{"formula": "tetragonal NdRh₂Ge₂", "sg": "I4/mmm", "xc": "r²SCAN", "mean atomic volume [A^3/atom]": 18.1, "experiment": "volume = 17.87 Å³/atom (diffraction)"}
{"formula": "monoclinic MnSnVO₆", "sg": "P2/c", "xc": "r2SCAN+U+rVV10", "mean atomic volume [A^3/atom]": 10.4}